{"compound": "SiSn", "space_group": "Imm2", "method": "PET-MAD-S 1.6 (machine-learned potential)", "average volume per atom [Å³/atom]": 27.1}
{"compound": "GeSn4", "space_group": "R-3m, No. 166", "system": "uniaxial strain ε = -1.2% along [010]", "method": "SevenNet-l3i5 (machine-learned potential)", "average volume per atom [Å³/atom]": 33.3}
{"compound": "Na2CuCrF6 (sodium copper chromium fluoride)", "space_group": "Pnnm, No. 58", "method": "PBE+U", "average volume per atom [Å³/atom]": 14.0}
{"compound": "4H-carborundum", "system": "at p = 15 GPa", "method": "PBE+D3(BJ)", "average volume per atom [Å³/atom]": 9.7, "expt.": "SiC (R3m) at ambient pressure: volume 10.35 Å³/atom (diffraction)"}
{"compound": "intermetallic Mg2PtPd", "space_group": "Fm-3m, No. 225", "system": "uniaxial strain ε = +0.5% along [111]", "method": "SevenNet-l3i5 (machine-learned potential)", "average volume per atom [Å³/atom]": 16.1}
{"compound": "ZrSn3C4 (zirconium tin carbide)", "space_group": "P-43m, No. 215", "system": "uniaxial strain ε = +1% along [001]", "method": "GGA-PBEsol", "average volume per atom [Å³/atom]": 16.1}
{"compound": "Sc2AlP3 (scandium aluminum phosphide)", "space_group": "P-6m2, No. 187", "method": "MACE-MPA-0 (machine-learned potential)", "average volume per atom [Å³/atom]": 18.2}
{"compound": "Sn2WTeS8", "space_group": "Pmm2, No. 25", "method": "PET-OMat-S (machine-learned potential)", "remark": "doubtful: the cells may differ in a second way, such as a distortion that only some of them made, so their differences needn't come from the stated change", "average volume per atom [Å³/atom]": 24.6}
{"compound": "Sn7Si5 (tin silicide)", "space_group": "C2, No. 5", "method": "GGA-PBEsol", "average volume per atom [Å³/atom]": 28.0}
{"compound": "InAlP2 (indium aluminum phosphide)", "space_group": "Pmc2_1, No. 26", "method": "GGA-PBEsol", "average volume per atom [Å³/atom]": 22.7}
{"compound": "NbMoCN", "space_group": "P3m1", "method": "r²SCAN", "average volume per atom [Å³/atom]": 10.8}
{"compound": "PbCdGeS4", "space_group": "I-4", "method": "GGA-PBE", "average volume per atom [Å³/atom]": 29.6}